First-principles data

DFT (r2SCAN) predicts that Ga4TeSeS2 (space group Fmm2) has a first-shell S bond distance (max.) of 2.305 Å. DFT (PBE) gives an atomically thin sheet of TiSnS₄ (+3% uniaxial strain along the shortest lattice vector) an electron affinity of 6.31 eV. PBEsol+U gives an atomically thin sheet of divanadium pentoxide (+1.5% equibiaxial in-plane strain) an electron affinity of 6.74 eV. DFT (PBEsol) predicts that iron distannide (space group Fmmm) (uniaxial strain ε = -2% along [001]) has a volume of 17.9 Å^3/atom. Experiment gives unstrained FeSn2 (I4/mcm) a volume of 18.92 Å³/atom (295 K, diffraction).